Simulation summary

## TaYAs in I4/mmm, tetragonal, (001) biaxial strain, ε = +1.5%
r²SCAN results
remark: without LO-TO splitting
highest-frequency Γ mode without LO–TO splitting: 212 cm-1

## ZrRu3C in Pm-3m
GGA-PBEsol results
remark: without LO-TO splitting
highest-frequency Γ mode without LO–TO splitting: 542 cm-1

## zincblende cobalt mononitride
PET-OMat-S (machine-learned potential) results
remark: without LO-TO splitting
highest-frequency Γ mode without LO–TO splitting: 575 cm-1

## Pt₂TiScCa in I4̄m2, tetragonal
GGA-PBEsol results
remark: without LO-TO splitting
highest-frequency Γ mode without LO–TO splitting: 293 cm-1

## Pb₅MgSSe₅ in P2/m, monoclinic, (001) biaxial strain, ε = +3%
PET-OMat-S (machine-learned potential) results
remark: without LO-TO splitting
highest-frequency Γ mode without LO–TO splitting: 189 cm-1

## kesterite-type copper zinc germanium sulfide, (110) biaxial strain, ε = -1.5%
MACE-MPA-0+D3(BJ) (machine-learned potential) results
remark: without LO-TO splitting
highest-frequency Γ mode without LO–TO splitting: 371 cm-1

## BaMg2SeS2 in Immm, -1.5% uniaxial strain along [001]
r²SCAN results
remark: without LO-TO splitting
highest-frequency Γ mode without LO–TO splitting: 314 cm-1

## Ta₂Nb₂CN₃ in Pm, monoclinic
SevenNet-l3i5 (machine-learned potential) results
remark: without LO-TO splitting
highest-frequency Γ mode without LO–TO splitting: 660 cm-1

## Pt3Al in Pm-3m, -2.25% uniaxial strain along [111], other dimensions held
GGA-PBEsol results
remark: without LO-TO splitting
highest-frequency Γ mode without LO–TO splitting: 247 cm-1

## CaMgO₂ in R3̄m, rhombohedral, -2.4% biaxial strain parallel to (0001), zero out-of-plane strain
GGA-PBEsol results
remark: without LO-TO splitting
highest-frequency Γ mode without LO–TO splitting: 541 cm-1

## Al₂Co₃Ge₂ in Immm, orthorhombic
GGA-PBEsol results
remark: without LO-TO splitting
highest-frequency Γ mode without LO–TO splitting: 389 cm-1

## AuCd-type PtNb, -0.8% strain applied along the [001] axis
r²SCAN results
remark: without LO-TO splitting
highest-frequency Γ mode without LO–TO splitting: 213 cm-1

## Ta₂SrS₅O in Cm, monoclinic
GGA-PBEsol results
remark: without LO-TO splitting
highest-frequency Γ mode without LO–TO splitting: 553 cm-1

## SnPbY₂O₆ in R3̄, rhombohedral
GGA-PBEsol results
remark: without LO-TO splitting
highest-frequency Γ mode without LO–TO splitting: 621 cm-1

## CrVO4-type indium vanadate, (100) biaxial strain, ε = -1.5%
r²SCAN results
remark: without LO-TO splitting
highest-frequency Γ mode without LO–TO splitting: 946 cm-1
experiment: unstrained InVO4 (Cmcm): highest zone-centre phonon 918 cm⁻¹ (Raman)

## MgPtCuGa in F-43m
SG4 results
remark: without LO-TO splitting
highest-frequency Γ mode without LO–TO splitting: 301 cm-1